Simulation summary

We ran SevenNet-0 (machine-learned potential) on HfZrRe₂Si₂ (No. 189) (remark: without LO-TO splitting) and found that its highest-frequency Γ mode without LO–TO splitting is 447 1/cm.

We ran MACE-MPA-0+D3(BJ) (machine-learned potential) on PZT 50/50 (No. 160) and found that its energy difference ΔE with respect to the Amm2 phase is -0.47 meV/atom.

We ran PBE+D3(BJ) on AuAlPCl (No. 160) and found that its formation energy per atom is -0.28 eV/atom.

When a 2D sheet of Sc₂Sb₂SeS₃Te₂ is calculated with r2SCAN (remark: doubtful), the IP is 6.30 eV.

When MgZn₅O₆ (No. 146) (ε_biax = -1% in the (0001) plane) is calculated with MACE-MPA-0 (machine-learned potential), the volume per atom is 12.2 A^3/atom.

We ran SCAN on Mo6AlGa (Pm-3) and found that its DOS near EF (about ±0.2 eV) is 0.457 states/eV per atom.

We ran PBE+D3(BJ) on WMo₃S₈ (No. 25) (+3.6% shear, axes [100] and [010]) and found that its lowest Γ-point phonon frequency excluding acoustic modes (imaginary reported as negative) is 29.72 1/cm, its direction-averaged optical dielectric constant is 12.49 and its long-wavelength refractive index n∞ averaged over polarisation directions is 3.534.

We ran revPBE on Ti₃Ni₃SiGe₂ (No. 189) and found that its volume per atom is 14.0 A^3/atom.

We ran PBEsol+D3(BJ) on Ga4S3Se3 (P2/m) (remark: doubtful) and found that its DOS near EF (about ±0.2 eV) is 0.203 states/eV per atom.

We ran CHGNet 0.3.0 (machine-learned potential) on rutile HfO2 (P42/mnm) and found that its bulk elastic modulus is 216 GPa. Experiment gives HfO2 (PbCl2 type, Pnma) a bulk modulus of 340 GPa.

When PtTl₂ (No. 140) is calculated with LDA, the bulk elastic modulus is 95 GPa.

We ran vdW-DF-C09 on CdZn2O3 (P3m1) and found that its volume per atom is 13.2 A^3/atom.

When tantalum pentoxide (No. 25) is calculated with MACE-MPA-0 (machine-learned potential) (remark: doubtful), the volume per atom is 12.8 A^3/atom. Experimentally, Ta2O5 (Pmmm) has a volume of 12.73 Å³/atom (diffraction).

When Pb₂HfTiO₆ (No. 25) is calculated with PBE (remark: doubtful: it includes the strain energy of another functional's geometry), the formation energy per atom is -2.44 eV/atom.

We ran PET-OMat-S (machine-learned potential) on BaMnAsBi (No. 119) (at the lattice parameters of BaMnSbBi) and found that its lowest Γ-point phonon frequency excluding acoustic modes (imaginary reported as negative) is -59.45 1/cm.

When Zn2InAl3O8 (R-3m) (at 8 GPa) is calculated with PBE, the volume per atom is 10.2 A^3/atom.

When HfZr₂TaO₈ (No. 21) is calculated with MACE-MPA-0 (machine-learned potential), the lowest Γ-point phonon frequency excluding acoustic modes (imaginary reported as negative) is 65.37 1/cm.

When Ga₂Al₃P₂As₃ (No. 44) (ε_biax = -3% in the (100) plane) is calculated with PET-OMAD-S+D3(BJ) (machine-learned potential), the energy difference ΔE with respect to the unstrained lattice is 18.21 meV/atom and the average in-plane stress (tensile positive) is -4.681 GPa.

We ran r2SCAN+rVV10 on Pt₃NiGeSi₃ (No. 6) and found that its DOS near EF (about ±0.2 eV) is 0.254 states/eV per atom.

When Ge₆SeTe₅ (No. 8) (ε_biax = +1% in the (001) plane) is calculated with HSE06@PBE, the theoretical E_gap is 0.66 eV.

When Cd₆Se₅Te (No. 146) is calculated with PBE0@PBE, the theoretical E_gap is 2.20 eV.

When SnSi (No. 216) is calculated with PET-MAD-S 1.6+D3(BJ) (machine-learned potential), the volume per atom is 27.0 A^3/atom.

We ran PBE on zinc-blende AlAs (F-43m) (+3% shear strain between [001] and [110]) and found that its theoretical E_gap is 1.35 eV. Experiment gives unstrained AlAs (F-43m) a band gap of 2.17 eV (indirect, approximate).

We ran optB88-vdW on NaYAsBr (No. 123) (remark: without LO-TO splitting) and found that its highest-frequency Γ mode without LO–TO splitting is 194 1/cm.